First-principles data

r2SCAN's bands fitted to HSE06's (with spin-orbit coupling) predicts that AgBi5S8 (space group C2/m) (temperature: 600, bands: hse06, carriers: holes, doping: 19) has a band gap of the bands used, in HSE06 with spin-orbit coupling of 0.36 eV.

r2SCAN+rVV10 predicts that Ga1 In1 Se2 Si1 (space group #156) has a formation energy of -0.52 eV/atom.

r2SCAN meta-GGA predicts that Cr1 O6 Ta1 Ti1 (space group #149) has a volume of 10.4 Å³/atom.

r2SCAN+U predicts that La1 Mo1 O6 Sr1 Tc1 (space group #4) has a shear modulus of 75 GPa and a Young's modulus of 198 GPa.

DFT-LDA predicts that neodymium(III) nitride (space group #186) has a largest longitudinal piezoelectric stress coefficient of 3.27 C/m², a largest longitudinal piezoelectric strain coefficient of 41.3 pC/N, a largest longitudinal piezoelectric voltage coefficient of 119.1 mV m/N, a largest piezoelectric shear coefficient of 44.0 pC/N, a hydrostatic piezoelectric coefficient of 10.3 pC/N and a largest coupling of a longitudinal thickness vibration of 27.7 %.

r2SCAN+U predicts that La2Cu2O5 (space group Pnma) has a volume of 12.9 Å³/atom. As measured, La2Cu2O5 (Pbam) has a volume of 12.44 Å³/atom (10 K, diffraction).

G0W0 from r2SCAN (with r2SCAN's spin-orbit coupling added) gives cubic potassium metatantalate a calculated least direct gap by G0W0 with spin-orbit coupling of 4.39 eV and a calculated excess of the least direct gap over the band gap by G0W0 with spin-orbit coupling of 0.65 eV.

Boltzmann equation in the hybrid HSE06 predicts that Al1 O4 W1 (space group #12) (temperature: 300) has a mean lattice thermal conductivity at 300 K by the Boltzmann equation in HSE06 of 31.80 W/(m K), a lattice thermal conductivity in its worst direction at 300 K by the Boltzmann equation in HSE06 of 18.04 W/(m K), a ratio of the best direction's lattice thermal conductivity to the worst's at 300 K by the Boltzmann equation in HSE06 of 2.46, a mean width of the phonons, as a share of their frequency, at 300 K by the Boltzmann equation in HSE06 of 0.90 % and a share of the lattice thermal conductivity that is tunnelling between modes at 300 K by the Boltzmann equation in HSE06 of 1.51 %.

HSE06 hybrid DFT predicts that Ag1 Co1 Ni1 O4 (space group #62) has a calculated least direct gap of 1.36 eV.

r2SCAN meta-GGA gives ordered LiIn0.5Al0.5 (space group #166) a ratio of the second-greatest to the greatest of the three principal plasma energies of 1, a share of sunlight that a flat surface absorbs of 42 %, a transmittance of daylight through a film 10 nm thick of 10 %, a plasmonic quality −ε1/ε2 at 250 nm of 2.39, a reflectance at 250 nm of 77 % and a contrast of the reflectance between polarisations at 250 nm of 0 points.

r2SCAN+rVV10 gives chalcopyrite cadmium germanium diarsenide (space group #122) a calculated least direct gap of 0.16 eV. Experiment gives CdGeAs2 (I-42d) a band gap of 0.57 eV.

r2SCAN meta-GGA predicts that Mg1 N3 V2 (space group #193) has a volume of 8.7 Å³/atom.